crystal; space group; system; method; remark; result; experiment
ZrTi7N8; P2/m; +3.6% uniaxial strain along [001]; GFN1-xTB (tight binding); -; "E_strain 11.16 meV/atom; stress along the uniaxial loading direction (positive for tension) 9.820 GPa"; -
TaNiSi4; F222, No. 22; -; PBE; -; theoretical energy band gap 0.00 eV; -
Sb4Se2STe3; Cm, No. 8; +3% equibiaxial strain in (010); PET-MAD-S 1.6 (machine-learned potential); doubtful: it relaxed to a cell whose proportions differ from the given one's by over 8%; "E_strain 4.839 meV/atom; average in-plane stress (σxx + σyy)/2 (tensile > 0) 0.758 GPa"; -
hexagonal BN; -; ε_[1-100] = +1%, uniaxial; r²SCAN+rVV10; -; effective mass of electrons 0.54 m_0; -
NaNiTiO4; Imma, No. 74; -; PBE+U; -; "cell length a 5.952 angstrom; b lattice parameter 6.053 angstrom; lattice constant c 9.129 angstrom"; -
Al2AsSb; P3m1, No. 156; ε_[1-100] = +1.5%, uniaxial; PET-OMat-S (machine-learned potential); without LO-TO splitting; highest optical phonon frequency at Γ 342 cm^-1; -
GeSi6C; Pm, No. 6; -; GFN1-xTB (tight binding); -; average volume per atom 19.3 Å³/atom; -
AgCuBr2; R-3m; on the lattice of AgCuCl2; r2SCAN; -; theoretical minimum direct energy gap 0.930 eV; -
Bi2S3; Pnma, No. 62; -; LDA; -; directionally averaged hole effective mass (harmonic mean) 1.652 m_0; -
CrSeO3F; P2_1/c, No. 14; -; PBE+U; -; "cell length a 4.988 angstrom; b lattice parameter 5.313 angstrom; lattice constant c 12.38 angstrom; β (conventional cell) 106.5 °"; -
Pb3HgSe4; R-3m; -; LAK; -; directionally averaged hole effective mass (harmonic mean) 0.575 m_0; -
Sr2PdO3; Immm, No. 71; uniaxially strained by +2% along [001], zero transverse strain; r2SCAN; -; "mean nearest-neighbor separation 2.208 angstrom; minimum first-shell distance around O 2.003 angstrom; longest O–X distance (X = first-shell neighbor) 2.075 angstrom"; -
In3GaTe2Se2; Cm, No. 8; ε_[100] = -1%, uniaxial; LDA; -; "E_strain 0.211 meV/atom; stress along the uniaxial loading direction (positive for tension) -0.227 GPa"; -
L12-ordered NiPd3; -; -; PBEsol; -; Debye temperature from elastic constants 360.9 K; -
Janus SnSSe; P3m1, No. 156; +0.5% equibiaxial strain in (0001); PBE+D3(BJ); -; "cell length a 3.773 angstrom; lattice constant c 5.876 angstrom; density 5.265 g/cm3; mean nearest-neighbor separation 2.649 angstrom; minimum first-shell distance around Sn 2.621 angstrom; longest Sn–X distance (X = first-shell neighbor) 2.704 angstrom"; -
rock-salt InN; Fm-3m, No. 225; -; r2SCAN; -; average volume per atom 12.6 Å³/atom; InN (P63mc): volume 15.39 Å³/atom (diffraction)
tetragonal BaTiO3; -; -; HSE06; -; theoretical minimum direct energy gap 3.743 eV; smallest direct gap 3.05 eV (tetragonal, single crystal, 298 K, from k^2 extrapolation, optical absorption edge)
Sc3Y2N5; I4/mmm, No. 139; -; HSE06+D3(BJ)-ATM; -; theoretical energy band gap 1.02 eV; -
MnZn; Pm-3m, No. 221; -; LDA; -; "mean density of states in a window of roughly ±0.2 eV centred on EF 0.625 states/eV per atom; avg. Fermi velocity vF 2.705 10⁵ m/s; spin polarization near the Fermi level -65.76 %; maximum spin magnetic moment on a single atom 2.670 Bohr magnetons"; Mn0.50Zn0.50 (alloy, β1, CsCl type, Pm-3m): ordered moment 3.4 μB (for Mn, canted, total Mn moment, neutron diffraction)
Ta3NbCo8; R3m, No. 160; FM; RPBE; -; "mean density of states in a window of roughly ±0.4 eV centred on EF 1.475 states/eV per atom; spin polarization near the Fermi level -12.25 %; maximum spin magnetic moment on a single atom 0.388 Bohr magnetons"; -
MoS3; -; sheet; PBE; doubtful: the cells may differ in a second way, such as a distortion that only some of them made, so their differences needn't come from the stated change; ionization potential 6.56 eV; -
TaNbO5; I4mm, No. 107; -; HSE06@PBE; -; theoretical energy band gap 3.17 eV; -
Y2C3; I-43d, No. 220; +0.75% equibiaxial strain in (001); PBEsol; -; "mean density of states in a window of roughly ±0.4 eV centred on EF 0.360 states/eV per atom; E_strain 1.160 meV/atom; average in-plane stress (σxx + σyy)/2 (tensile > 0) 2.194 GPa"; -
CaCu5; P6/mmm, No. 191; +0.5% equibiaxial strain in (11-20); PBEsol; -; "cell length a 5.022 angstrom; lattice constant c 4.000 angstrom; density 6.835 g/cm3; mean nearest-neighbor separation 2.537 angstrom; minimum first-shell distance around Cu 2.465 angstrom; longest Cu–X distance (X = first-shell neighbor) 2.511 angstrom"; unstrained CaCu5 (P6/mmm): a = 5.082, c = 4.078 Å